Formula & Symmetry & System & lab value & Functional & Remark & Result \\
\hline
CdI2 & - & sheet, +1% biaxial strain in its plane & - & LDA & - & CBM depth below vacuum 4.04 eV \\
CoRh & P$\bar{6}$m2, #187 & - & - & PBE & - & net magnetic moment μ 1.16 μB per atom \\
MnTh$_{2}$N$_{3}$ & C2/m, #12 & - & - & r2SCAN & - & electronic density of states near the Fermi level (within about 0.4 eV) 0.357 states/eV per atom \\
AgAu$_{2}$ & P6$_{3}$/mmc, #194 & using the Au$_{2}$Cu cell parameters & - & PBEsol & - & electronic density of states near the Fermi level (within about 0.2 eV) 0.256 states/eV per atom \\
TiHfPb$_{3}$O$_{7}$ & I4mm, #107 & - & - & r2SCAN & - & ρ 9.283 g/cm³; average nearest-neighbor distance 2.118 Å; cell parameter a 4.015 Å; cell parameter along the c axis 21.31 Å; first-shell ⟨d⟩ at the Pb site 2.834 Å \\
NaCuF2 & P4/mmm & - & - & PBE+D3(BJ) & doubtful & electronic density of states near the Fermi level (within about 0.2 eV) 0.221 states/eV per atom \\
MgZnGe2O6 & R3 & +2.4% uniaxial strain along [11-20], other dimensions held & - & rigid-ion Morse (force field) & - & elastic strain energy 6.563 meV/atom; uniaxial stress σ (positive in tension) 8.612 GPa \\
gallium monosulfide & F$\bar{4}$3m, #216 & - & GaS (P63/mmc): formation enthalpy = -196 kJ/mol & revTPSS & doubtful: it includes the strain energy of another functional's geometry & ΔE$_{f}$ -0.11 eV per atom \\
NiAs-type molybdenum mononitride & - & - & MoN (hexagonal): density = 9.18 g/cm³ (theoretical (full) density) & PBEsol & - & cell parameter a 2.895 Å; cell parameter along the c axis 5.441 Å; ρ 9.246 g/cm³; average nearest-neighbor distance 2.155 Å \\
Zr3N4 & Fd-3m & - & Zr3N4 (I-43d): volume = 10.94 Å³/atom (diffraction) & PET-OMat-S (machine-learned potential) & - & average volume per atom 13.7 Å³ per atom \\
ScCu2InO4 & P-3m1 & +1% biaxial strain in the (0001) plane & - & LDA & - & theoretical direct band gap 1.179 eV \\
Mg$_{3}$SeTe$_{2}$ & P3m1, #156 & under biaxial strain of +1% in the (0001) plane & - & r2SCAN+D4 & - & average volume per atom 31.1 Å³ per atom \\